Calculations on Ta2PtCu3 (R-3m) with r²SCAN yield an atomic volume of 14.1 Å3/atom.
With GGA-PBEsol, we obtain for Sc2CuSi2 (P4/mbm) an atomic volume of 16.1 Å3/atom.
Calculations on ordered PbS$_{0.25}$Te$_{0.75}$ (No. 166) with SCAN yield an atomic volume of 32.1 Å3/atom.
Calculations on bismuth disulfide (BiS$_2$) (No. 2) with SCAN+rVV10 yield an atomic volume of 26.7 Å3/atom.
Calculations on Be2SnSiP4 (I-4) with optB86b-vdW yield an atomic volume of 18.3 Å3/atom.
Calculations on BaSr$_2$FeO$_5$ (No. 71) with HSE yield an atomic volume of 14.8 Å3/atom.
With r²SCAN, we obtain for Cs$_2$PbZn$_2$Se$_4$ (No. 12) an atomic volume of 31.0 Å3/atom.
With rigid-ion Morse (force field), we obtain for cassiterite (tin dioxide) ((110) biaxial strain, ε = -2%) an atomic volume of 11.6 Å3/atom. Experiment gives unstrained SnO2 (P42/mnm) a volume of 11.92 Å³/atom (diffraction).
With GGA-PBEsol, we obtain for SrPbHf$_2$S$_2$O$_4$ (No. 8) an atomic volume of 16.9 Å3/atom.
Calculations on Mn3Sn2Al (Cmmm) with r²SCAN (remark: not the ground state) yield an atomic volume of 17.4 Å3/atom.
Calculations on Co$_2$AlSi (No. 71) with GGA-PBEsol yield an atomic volume of 10.8 Å3/atom.
Calculations on 3R-niobium disulfide with r²SCAN+D3(BJ) yield an atomic volume of 19.4 Å3/atom.